[DFT-r2SCAN] CaMgSe2 [R-3m, No. 166]: C13 = 34.42 GPa, C33 = 109.5 GPa, C44 = 39.35 GPa, Poisson's ratio (Voigt–Reuss–Hill average) = 0.238, vL (polycrystal) = 5.230 km/s, transverse wave speed cT in a polycrystalline solid = 3.066 km/s
[DFT-PBEsol] RbScPH [P63mc, No. 186]: C13 = 20.80 GPa, C33 = 40.92 GPa, C44 = 15.19 GPa, Poisson's ratio (Voigt–Reuss–Hill average) = 0.324, vL (polycrystal) = 4.236 km/s, transverse wave speed cT in a polycrystalline solid = 2.160 km/s
[DFT-HSE06] TaIrAl [I4mm]: C13 = 167.9 GPa, C33 = 300.0 GPa, C44 = 152.8 GPa, Poisson's ratio (Voigt–Reuss–Hill average) = 0.269, vL (polycrystal) = 5.191 km/s, transverse wave speed cT in a polycrystalline solid = 2.920 km/s
[DFT-PBEsol] MgCdSn2P4 [I-4]: C13 = 51.11 GPa, C33 = 84.50 GPa, C44 = 38.11 GPa, Poisson's ratio (Voigt–Reuss–Hill average) = 0.307, vL (polycrystal) = 4.901 km/s, transverse wave speed cT in a polycrystalline solid = 2.585 km/s
[DFT-PBEsol] HfPd2Cu [I4/mmm, No. 139]: C13 = 149.6 GPa, C33 = 277.6 GPa, C44 = 89.22 GPa, intraband plasma frequency ωp (isotropic average) = 4.676 eV, in-plane Drude plasma frequency = 4.476 eV, bare c-axis plasma frequency ωp,c = 5.051 eV
[DFT-HSE06] Mg2InN [R-3m, No. 166]: C13 = 13.56 GPa, C33 = 111.8 GPa, C44 = 12.79 GPa, Poisson's ratio (Voigt–Reuss–Hill average) = 0.274
[DFT-PBEsol] BeZn3S4 [P3m1, No. 156]: C13 = 47.30 GPa, C33 = 171.2 GPa, C44 = 32.18 GPa, Poisson's ratio (Voigt–Reuss–Hill average) = 0.300, vL (polycrystal) = 5.860 km/s, transverse wave speed cT in a polycrystalline solid = 3.134 km/s
[DFT (LDA)] CuAg [P-6m2]: C13 = 109.8 GPa, C33 = 250.0 GPa, C44 = 42.37 GPa, Poisson's ratio (Voigt–Reuss–Hill average) = 0.368, vL (polycrystal) = 4.541 km/s, transverse wave speed cT in a polycrystalline solid = 2.075 km/s
[DFT-PBEsol] PdRh2 [I4/mmm]: C13 = 201.1 GPa, C33 = 358.7 GPa, C44 = 148.8 GPa, intraband plasma frequency ωp (isotropic average) = 7.353 eV, in-plane Drude plasma frequency = 7.487 eV, bare c-axis plasma frequency ωp,c = 7.078 eV
[DFT-HSE06] Al4NAs2P [R3m]: C13 = 51.11 GPa, C33 = 207.5 GPa, C44 = 40.41 GPa, Poisson's ratio (Voigt–Reuss–Hill average) = 0.346, Vickers hardness (empirical model) = 4.799 GPa, vL (polycrystal) = 6.365 km/s
[DFT-PBEsol] CoRhF6 [R-3, No. 148]: C13 = 38.78 GPa, C33 = 105.0 GPa, C44 = 57.00 GPa, max. atomic spin moment ms = 2.828 μB, Poisson's ratio (Voigt–Reuss–Hill average) = 0.172, vL (polycrystal) = 4.299 km/s
[DFT-PBEsol] AgZn2 [P-3m1]: C13 = 68.56 GPa, C33 = 186.1 GPa, C44 = 22.81 GPa, Poisson's ratio (Voigt–Reuss–Hill average) = 0.377, vL (polycrystal) = 3.974 km/s, transverse wave speed cT in a polycrystalline solid = 1.767 km/s
[DFT-HSE06] ordered Cs0.5Rb0.5LiS [P4mm, No. 99]: C13 = 13.54 GPa, C33 = 23.25 GPa, C44 = 11.40 GPa, Poisson's ratio (Voigt–Reuss–Hill average) = 0.228, vL (polycrystal) = 3.458 km/s, transverse wave speed cT in a polycrystalline solid = 2.052 km/s
[DFT-HSE06] BaPdInAl [R3m]: C13 = 25.52 GPa, C33 = 68.81 GPa, C44 = 13.56 GPa, Poisson's ratio (Voigt–Reuss–Hill average) = 0.311, vL (polycrystal) = 3.587 km/s, transverse wave speed cT in a polycrystalline solid = 1.877 km/s
[DFT-HSE06] Mn2GaC MAX phase [P63/mmc]: C13 = 25.66 GPa, C33 = 197.4 GPa, C44 = 90.37 GPa, max. atomic spin moment ms = 3.171 μB, Poisson's ratio (Voigt–Reuss–Hill average) = 0.110, vL (polycrystal) = 5.597 km/s [measured: Mn2GaC (P63/mmc): ordered moment 1.51 μB (film, 150 nm, for Mn, 300 K, neutron diffraction)]
[DFT-PBEsol] MgSc2Au [P4/mmm]: C13 = 54.39 GPa, C33 = 83.33 GPa, C44 = 48.82 GPa, intraband plasma frequency ωp (isotropic average) = 3.925 eV, in-plane Drude plasma frequency = 4.251 eV, bare c-axis plasma frequency ωp,c = 3.173 eV
[DFT-r2SCAN] TiAg2 [P6/mmm, No. 191]: C13 = 54.71 GPa, C33 = 260.1 GPa, C44 = 19.75 GPa, Poisson's ratio (Voigt–Reuss–Hill average) = 0.354, vL (polycrystal) = 4.502 km/s, transverse wave speed cT in a polycrystalline solid = 2.142 km/s
[DFT-PBEsol] CdZn2In2O6 [R3m, No. 160]: C13 = 92.79 GPa, C33 = 204.8 GPa, C44 = 30.94 GPa, Poisson's ratio (Voigt–Reuss–Hill average) = 0.379, vL (polycrystal) = 5.395 km/s, transverse wave speed cT in a polycrystalline solid = 2.384 km/s
[DFT-HSE06] LaPdTe [P-6m2]: C13 = 49.75 GPa, C33 = 98.19 GPa, C44 = 46.13 GPa, Poisson's ratio (Voigt–Reuss–Hill average) = 0.291, vL (polycrystal) = 4.103 km/s, transverse wave speed cT in a polycrystalline solid = 2.227 km/s
[DFT-HSE06] BaCu2In [R-3m, No. 166]: C13 = 14.57 GPa, C33 = 62.48 GPa, C44 = 9.74 GPa, Poisson's ratio (Voigt–Reuss–Hill average) = 0.309, vL (polycrystal) = 3.330 km/s, transverse wave speed cT in a polycrystalline solid = 1.749 km/s
[DFT-PBEsol] RbCu3OSe [P3m1, No. 156]: C13 = 13.29 GPa, C33 = 19.86 GPa, C44 = 7.75 GPa, Poisson's ratio (Voigt–Reuss–Hill average) = 0.324, vL (polycrystal) = 2.571 km/s, transverse wave speed cT in a polycrystalline solid = 1.310 km/s
[DFT-PBEsol] LiHg2GaTe4 [I-42m, No. 121]: C13 = 29.39 GPa, C33 = 44.71 GPa, C44 = 18.96 GPa, Poisson's ratio (Voigt–Reuss–Hill average) = 0.330, vL (polycrystal) = 2.841 km/s, transverse wave speed cT in a polycrystalline solid = 1.430 km/s
[BEEF-vdW] ZrRu2Zn [P4/mmm, No. 123]: C13 = 146.7 GPa, C33 = 227.5 GPa, C44 = 91.79 GPa, Poisson's ratio (Voigt–Reuss–Hill average) = 0.326, vL (polycrystal) = 5.274 km/s, transverse wave speed cT in a polycrystalline solid = 2.682 km/s
[DFT-PBEsol] SrCa2Cu [P4mm, No. 99]: C13 = 15.24 GPa, C33 = 34.16 GPa, C44 = 14.18 GPa, intraband plasma frequency ωp (isotropic average) = 3.490 eV, in-plane Drude plasma frequency = 3.337 eV, bare c-axis plasma frequency ωp,c = 3.779 eV
[SOGGA11] Mg2HfIn [P4/mmm, No. 123]: C13 = 31.90 GPa, C33 = 99.81 GPa, C44 = 44.85 GPa, Poisson's ratio (Voigt–Reuss–Hill average) = 0.230, vL (polycrystal) = 4.201 km/s, transverse wave speed cT in a polycrystalline solid = 2.489 km/s
[DFT-PBEsol] Sc2SnTe [R3m, No. 160]: C13 = 58.86 GPa, C33 = 96.65 GPa, C44 = 43.00 GPa, intraband plasma frequency ωp (isotropic average) = 2.667 eV, in-plane Drude plasma frequency = 2.686 eV, bare c-axis plasma frequency ωp,c = 2.627 eV
[DFT-PBEsol] MnBi2O6 [P-31m, No. 162] (remark: not the ground state): C13 = 119.8 GPa, C33 = 181.5 GPa, C44 = 93.41 GPa, highest phonon frequency at q = 0 for the cell used in the calculation = 494.8 cm^-1, max. atomic spin moment ms = 2.357 μB, Poisson's ratio (Voigt–Reuss–Hill average) = 0.339
[DFT-PBEsol] YScTa [I4mm]: C13 = 46.13 GPa, C33 = 113.5 GPa, C44 = 33.76 GPa, intraband plasma frequency ωp (isotropic average) = 3.399 eV, in-plane Drude plasma frequency = 3.543 eV, bare c-axis plasma frequency ωp,c = 3.092 eV
[DFT-PBEsol] LuGaAl2O6 [R3m, No. 160]: C13 = 130.2 GPa, C33 = 318.2 GPa, C44 = 107.6 GPa, Poisson's ratio (Voigt–Reuss–Hill average) = 0.321, vL (polycrystal) = 7.017 km/s, transverse wave speed cT in a polycrystalline solid = 3.603 km/s
[DFT-PBEsol] BeZnS2 [I-42d, No. 122]: C13 = 66.01 GPa, C33 = 125.2 GPa, C44 = 62.73 GPa, Poisson's ratio (Voigt–Reuss–Hill average) = 0.268, vL (polycrystal) = 6.591 km/s, transverse wave speed cT in a polycrystalline solid = 3.709 km/s
[PBEsol+D3] CsRb2BiF6 [R3, No. 146]: C13 = 23.16 GPa, C33 = 27.28 GPa, C44 = 8.29 GPa, Poisson's ratio (Voigt–Reuss–Hill average) = 0.374, vL (polycrystal) = 2.924 km/s, transverse wave speed cT in a polycrystalline solid = 1.313 km/s
[DFT-PBEsol] AgInTe2 [R3m]: C13 = 28.00 GPa, C33 = 63.04 GPa, C44 = 9.77 GPa, Poisson's ratio (Voigt–Reuss–Hill average) = 0.386, vL (polycrystal) = 3.080 km/s, transverse wave speed cT in a polycrystalline solid = 1.329 km/s [measured: AgInTe2 (I-42d): longitudinal speed of sound 3.12 km/s (at room temperature, by ultrasonic pulse-echo, on a polycrystal), transverse speed of sound 1.504 km/s (polycrystal, 295 K, ultrasonic pulse-echo)]